Computed values

Task: estimate the r2SCAN+rVV10 result for LaAlS3 in Pna21.
Answer: calculated band gap 2.80 eV

Q: What does r2SCAN+rVV10 give for MgCd₂ZnTe₄ in I4̄, #82?
A: The calculated band gap is 1.75 eV.

Q: What does r2SCAN give for CaPtGa₂ in Cmcm, #63?
A: The calculated band gap is 0.00 eV.

Q: What does r2SCAN give for orthorhombic aluminum molybdate?
A: The calculated band gap is 4.20 eV.

Q: What does r2SCAN+rVV10 give for cinnabar (mercuric sulfide)?
A: The calculated band gap is 1.64 eV.
In the lab, it shows a band gap of 2.0 eV.

Q: What does HSE06 give for Cs₂MgAuAs in P4/nmm, #129?
A: The calculated band gap is 1.13 eV.

Task: estimate the HSE06 result for ZnGaS2Cl in P-3m1.
Answer: calculated band gap 0.43 eV

Q: What does HSE06 give for Sr₂ZnO₃ in C2/c, #15?
A: The calculated band gap is 4.18 eV.

Q: What does HSE06 give for Ba₂BiRuO₆ in P6₃/mmc, #194?
A: The calculated band gap is 0.87 eV.

Task: estimate the HSE06 result for Li₄Mg₉Ta₂O₁₆ in R3̄m, #166.
Answer: calculated band gap 5.73 eV

Q: What does r2SCAN+U give for K₂NiTeO₆ in P3̄m1, #164?
A: The calculated band gap is 1.61 eV.

Q: What does r2SCAN give for Ca₅Mn₂N₆ in Pm, #6?
A: The calculated band gap is 0.41 eV.